First-principles data

Compound; Symmetry; Case; Method; Remark; Result; experiment
GdAu3O6; I41/a; gap: HSE06, wavelength: 1064, thickness: 500; r2SCAN with independent particles and HSE06's gap, where absorption reaches 1 per μm; 0.39 eV above the gap; E(α = 1 μm⁻¹) 3.29 eV; -
CdIn4P4S; R3m; -; r2SCAN; -; ΔEf -0.46 eV atom⁻¹; -
InSnAsSe; P3m1; -; r2SCAN+rVV10; -; compression modulus 27 GPa; -
LLF; P4/nbm; -; r2SCAN; without LO-TO splitting; highest optical phonon frequency at Γ 481 cm⁻¹; -
HfPt2Be8; R3m; -; PBEsol; -; mean atomic volume 10.9 Å3/atom; -
Zn3GaAl4; P3m1; -; r2SCAN; -; "shear elastic modulus 25 GPa; modulus of elasticity in tension 68 GPa"; -
B3AsSe2; P63mc; -; r2SCAN+rVV10; -; "theoretical density 4.78 g/cm³; cohesive energy of the solid 4.71 eV atom⁻¹"; -
ordered Mg0.5Cd0.5As2(131) slab; F222; -; r2SCAN+rVV10; may be polar; surface energy σ 0.72 J/m²; -
scandium digermanide(151) slab; Cmcm; -; r2SCAN; -; surface energy σ 1.13 J/m²; -
Zn4Te3S; Pmn21; -; r2SCANh; -; εs 9.7; -
Cr(IO3)(SeO3); P3; -; r2SCAN+U; -; ΔEf -1.12 eV atom⁻¹; -
Cd2AsI; Pmn21; -; r2SCAN+rVV10 with independent particles and HSE06's gap, at long wavelengths; -; "long-wavelength birefringence in the independent-particle approximation 0.484; independent-particle refractive index in the long-wavelength limit 2.84"; -
half-Heusler LiCaP; -; -; r2SCAN; -; net spin moment 0.00 μB/atom; -
CdZn3Se4; P63mc; -; r2SCAN+rVV10; -; computed Eg 1.62 eV; CdZn3Se4 (alloy, F-43m): band gap = 2.46 eV (film, 15 K, photoluminescence)
PbGeTe2; R3m; -; derived from perturbation theory for the dielectric response (r2SCAN); -; "greatest of the three principal refractive indices 5.49; ⟨Z*⟩(Ge) 5.49 e"; -
Sr2Ag4Nb3O10; Cmmm; -; r2SCAN+rVV10; -; "minimum ħω_p over polarizations 0.14 eV; ratio of the second-largest to the largest principal plasma energy 0.85; flat-surface solar absorptance 68 %; T_vis (daylight, 10 nm thick film) 85 %; plasmonic figure of merit −ε′/ε″ at 633 nm 0.00; reflectance (633 nm) 15 %"; -
2H-tantalum ditelluride; P63/mmc; -; r2SCAN+D4; -; mean atomic volume 28.1 Å3/atom; TaTe2 (C2/m): volume = 26.32 Å³/atom (diffraction)
LiMgTi4N6; Pmmm; -; r2SCAN; -; "theoretical density 4.51 g/cm³; E_hull (compound itself excluded from the hull) 12 meV/atom; cohesive energy of the solid 5.89 eV atom⁻¹; D(EF) 0.17 per eV per atom"; -
ordered NiIn0.5Ga0.5; Pmm2; -; r2SCAN; -; ΔEf -0.26 eV atom⁻¹; -
Mo4SiSe8; F-43m; -; r2SCAN+rVV10; -; mean atomic volume 20.1 Å3/atom; -
CuCl2; Pbam; -; r2SCAN+rVV10; -; "theoretical density 3.45 g/cm³; E_hull (compound itself excluded from the hull) 18 meV/atom; cohesive energy of the solid 3.04 eV atom⁻¹"; "CuCl2 (C2/m): cohesive energy = 2.85 eV per atom (heats of formation); CuCl2 (phase not stated): density = 3.4 g/cm³ (monoclinic)"
Hf8Ti3Ta5Al12; P6mm; -; r2SCAN, quasi-harmonic to first order; -; "r²SCAN orientation-averaged coefficient of linear thermal expansion at 300 K 7.4 ×10⁻⁶ K⁻¹; mean linear CTE (300–1000 K, r2SCAN) 7.9 ×10⁻⁶ K⁻¹; Grüneisen γ (300 K, r²SCAN) 1.42; (∂P/∂T)_V at 300 K (r2SCAN) 3.05 MPa/K"; -
GdTiMoO6; P212121; -; r2SCAN+U; -; mean atomic volume 11.8 Å3/atom; -
Sb3AsO6; P21; -; HSE06; -; computed smallest direct gap 4.26 eV; -
LiMoN2; P63/mmc; -; r2SCAN; the magnetic order is undecided; net spin moment 0.07 μB/atom; -
Ag2Pb2Te3; R-3m; -; r2SCAN+rVV10; -; "theoretical density 8.08 g/cm³; cohesive energy of the solid 3.16 eV atom⁻¹"; -
TiSiSe; P4/nmm; spin-orbit: if heavy; r2SCAN; -; r2SCAN resistivity of a square wire of width 8 nm at 300 K, including any spin-orbit correction 47.2 micro-ohm cm; -
Na6BeO4; P63mc; -; HSE06; -; computed smallest direct gap 3.65 eV; -
TiTa2W3Ru3Sn; P4/nmm; -; HSE06; -; computed Eg 0.00 eV; -
Ti3Pt3GaGeSi(301) slab; Cm; -; r2SCAN; -; surface energy σ 1.71 J/m²; -
Cs3TaSb8; C2; (20-1) surface; r2SCAN+rVV10; -; surface energy σ 0.16 J/m²; -
BaPdS; P213; -; PBEsol; -; "shear elastic modulus 16 GPa; modulus of elasticity in tension 44 GPa"; -